Experimentally, SnMnRu2 (Fm-3m) has an ordered moment of 3.4 μB (for Mn, 15 K, neutron powder diffraction). Calculations on Heusler SnMnRu2 with DFT-r2SCAN yield a largest atomic magnetic moment of 3.63 Bohr magnetons, a μ0M of 0.00 T, a modulus of the electron spin polarization P(EF) of 0.0 % and an energy advantage of parallel spin alignment over the best alternative arrangement of -108 meV per magnetic atom.
Measurements on KCuF3 (I4/mcm) find an ordered moment of 0.54 μB (tetragonal polytype, I4/mcm, for Cu). With DFT-PBE, we obtain for a-type KCuF3 [I4/mcm] a largest atomic magnetic moment of 0.60 Bohr magnetons, a μ0M of 0.00 T and an energy advantage of parallel spin alignment over the best alternative arrangement of -70 meV per magnetic atom.
With DFT-r2SCAN, we obtain for Li5CrCl8 [Cmmm] (remark: the magnetic order is undecided) a largest atomic magnetic moment of 2.71 Bohr magnetons, a μ0M of 0.13 T and an energy advantage of parallel spin alignment over the best alternative arrangement of 0.0 meV per magnetic atom.
Calculations on orthorhombic MnHfAs [Pnma, orthorhombic] with DFT-r2SCAN yield a largest atomic magnetic moment of 2.92 Bohr magnetons, a μ0M of 0.00 T, a modulus of the electron spin polarization P(EF) of 0.0 % and an energy advantage of parallel spin alignment over the best alternative arrangement of -14.6 meV per magnetic atom.